{"formula": "Na1 P1 Zn1", "sg": "P213", "xc": "HSEsol", "volume per atom [Å³/atom]": 21}
{"formula": "As2 Cd2 Ra1", "sg": "I4/mmm", "xc": "r2SCAN+rVV10", "volume per atom [Å³/atom]": 27}
{"formula": "rhombohedral Y2Fe17", "sg": "R-3m", "xc": "DFT (r2SCAN)", "volume per atom [Å³/atom]": 14}
{"formula": "B1 Br3 P4 S3", "sg": "P21/m", "xc": "r2SCAN+D4", "volume per atom [Å³/atom]": 26}
{"formula": "Be2GaPTe2", "sg": "Imm2", "case": "no spin", "xc": "DFT (r2SCAN)", "volume per atom [Å³/atom]": 22}
{"formula": "Ce2 Cu6 Mn2 Zn9", "sg": "R-3m", "xc": "DFT (r2SCAN)", "volume per atom [Å³/atom]": 15}
{"formula": "Co1 Mg4 Ni3 Si4", "sg": "Pm", "xc": "DFT (r2SCAN)", "volume per atom [Å³/atom]": 13}
{"formula": "PbFCl-type CaHCl", "sg": "P4/nmm", "measured": "volume 16.96 Å³/atom (diffraction)", "xc": "r2SCAN+rVV10", "volume per atom [Å³/atom]": 16}
{"formula": "NiCo(TeO3)2", "sg": "P21", "xc": "r2SCAN+U", "volume per atom [Å³/atom]": 15}
{"formula": "Au1 Rb5 Sn4", "sg": "P-1", "xc": "DFT (r2SCAN)", "volume per atom [Å³/atom]": 45}
{"formula": "LuOCl", "sg": "R-3m", "xc": "r2SCAN+D4", "volume per atom [Å³/atom]": 18}
{"formula": "Nb2 O6 Sr1", "sg": "P63/mcm", "measured": "Nb2 O6 Sr1 (P21/c): volume 13.18 Å³/atom (diffraction)", "xc": "DFT (r2SCAN)", "volume per atom [Å³/atom]": 14}
{"formula": "Br6 Hf2 Po1", "sg": "C2/m", "xc": "r2SCAN+rVV10", "volume per atom [Å³/atom]": 32}
{"formula": "Co2 Si1 Zn1", "sg": "Fm-3m", "xc": "DFT (r2SCAN)", "volume per atom [Å³/atom]": 11}
{"formula": "Ba3 O12 Os2 Tc2", "sg": "R-3m", "xc": "DFT (r2SCAN)", "volume per atom [Å³/atom]": 13}
{"formula": "Yb2VO4", "sg": "Pbca", "xc": "r2SCAN+U", "volume per atom [Å³/atom]": 12}
{"formula": "Ag4 I1 Na1 S2", "sg": "Cm", "xc": "r2SCAN+rVV10", "volume per atom [Å³/atom]": 22}
{"formula": "O8 Ru1 S2 Tl1", "sg": "C2/m", "xc": "DFT (r2SCAN)", "volume per atom [Å³/atom]": 14}
{"formula": "Cu2Mg2S3", "sg": "R-3m", "xc": "DFT (r2SCAN)", "volume per atom [Å³/atom]": 16}
{"formula": "Cl2 Cr1 Cs1 I1", "sg": "Cmcm", "xc": "r2SCAN+rVV10", "volume per atom [Å³/atom]": 32}
{"formula": "Ta2OsB2", "sg": "P4/mnc", "xc": "DFT (r2SCAN)", "volume per atom [Å³/atom]": 12}
{"formula": "Gd2 Mg1 Pb2", "sg": "P4/mbm", "xc": "DFT (r2SCAN)", "volume per atom [Å³/atom]": 28}
{"formula": "Ba1 Ca1 O8 S2", "sg": "P321", "xc": "DFT (r2SCAN)", "volume per atom [Å³/atom]": 16}
{"formula": "YFe3NiB", "sg": "P6/mmm", "xc": "DFT (r2SCAN)", "volume per atom [Å³/atom]": 13}
{"formula": "Rb2LiFeO4", "sg": "Cmc21", "xc": "r2SCAN+U", "volume per atom [Å³/atom]": 16}
{"formula": "I4 In1 Na1", "sg": "P2/c", "measured": "I4 In1 Na1 (P21/c): volume 42.34 Å³/atom (diffraction)", "xc": "r2SCAN+rVV10", "volume per atom [Å³/atom]": 38}
{"formula": "K1 Sb1 Zn1", "sg": "P63/mmc", "measured": "volume 31.24 Å³/atom (diffraction)", "xc": "hybrid DFT (HSE06)", "volume per atom [Å³/atom]": 32}
{"formula": "Cl1 Lu3 O4", "sg": "P4/mmm", "xc": "DFT (r2SCAN)", "volume per atom [Å³/atom]": 16}
{"formula": "Tl2PtSnSe4", "sg": "I4/mcm", "xc": "r2SCAN+rVV10", "volume per atom [Å³/atom]": 27}
{"formula": "As2 Be2 Sr1", "sg": "P-3m1", "case": "nonmagnetic calculation", "xc": "DFT (r2SCAN)", "volume per atom [Å³/atom]": 19}
{"formula": "F1 I3 Th1", "sg": "C2/m", "xc": "rev-vdW-DF2", "volume per atom [Å³/atom]": 32}
{"formula": "F7 I1", "sg": "Aea2", "xc": "r2SCAN+rVV10", "volume per atom [Å³/atom]": 14}